formula & space group & system & measured & theory & mean atomic volume [A^3/atom] \\
\hline
arsenopyrite-type FeAsTe & - & -3% uniaxial strain along [010] & - & LDA & 16.9 \\
trigonal Sc$_{6}$O & P$\bar{3}$1m & -4.5% uniaxial strain along [0001] & - & r²SCAN+D3(BJ)-ATM & 20.2 \\
weberite-type TaLa$_{3}$O$_{7}$ & - & - & - & r2SCAN & 15.0 \\
rhombohedral Al$_{2}$MgS$_{4}$ & R$\bar{3}$m & - & Al2MgS4 (Pnma): volume 19.10 Å³/atom (diffraction) & PET-MAD-S 1.6+D3(BJ) (machine-learned potential) & 20.3 \\
YRu2P2 & I4/mmm & - & - & r²SCAN+rVV10 & 15.4 \\
triclinic LiSe$_{8}$ & P$\bar{1}$ & - & - & rVV10 & 26.6 \\
tetragonal Al$_{4}$Sr & I4/mmm & - & - & SevenNet-l3i5 (machine-learned potential) & 21.8 \\
orthorhombic Zr$_{2}$Sc$_{3}$LaMg$_{2}$O$_{2}$ & Fmmm & - & - & MACE-MPA-0 (machine-learned potential) & 19.7 \\
hexagonal InAuBa & P$\bar{6}$m2 & - & - & r²SCAN+rVV10 & 30.6 \\
tetragonal AuRh$_{2}$Zr & P4/mmm & - & - & HSE06 & 15.8 \\
tetragonal CdNaCsSe$_{2}$ & I$\bar{4}$m2 & - & - & PBEsol & 29.7 \\
monoclinic MoTiHf$_{2}$N$_{4}$ & P2/m & - & - & HSE06 & 10.6 \\
beta-SrBr$_{2}$ & - & - & SrBr2 (P4/n): volume 32.22 Å³/atom (diffraction) & PBEsol & 32.6 \\
tetragonal GaPtLaZn$_{2}$ & I4mm & - & - & PBEsol & 19.1 \\
monoclinic GaIn$_{5}$AsPSb$_{4}$ & Cm & +1% uniaxial strain along [100] & - & r2SCAN & 31.4 \\
Mo2Ge & P-3m1 & - & - & HSE03 & 15.1 \\
rhombohedral Au$_{2}$InSb & R$\bar{3}$m & +2.4% uniaxial strain along [1-100] & - & PBEsol & 22.2 \\
RuCoNiAl3 & P4mm & +2% biaxial strain in the (001) plane & - & LDA & 12.2 \\
tetragonal AgTaZr & P4/nmm & - & - & MS2 & 18.8 \\
IrCu2Al4 & Cmmm & - & - & PBEsol & 14.3 \\
rhombohedral B$_{12}$SiC & R3m & - & - & PBEsol & 7.9 \\
tetragonal InAgTe$_{2}$ & I$\bar{4}$2d & at 0.5 GPa & InAgTe2 (I-42d) at ambient pressure: volume 33.02 Å³/atom (diffraction) & HSE06 & 33.8 \\
trigonal InZnCsF$_{6}$ & P312 & - & - & SevenNet-l3i5 (machine-learned potential) & 20.0 \\
orthorhombic TiZrGe$_{2}$O$_{8}$ & Immm & at 5 GPa & - & r2SCAN & 10.3 \\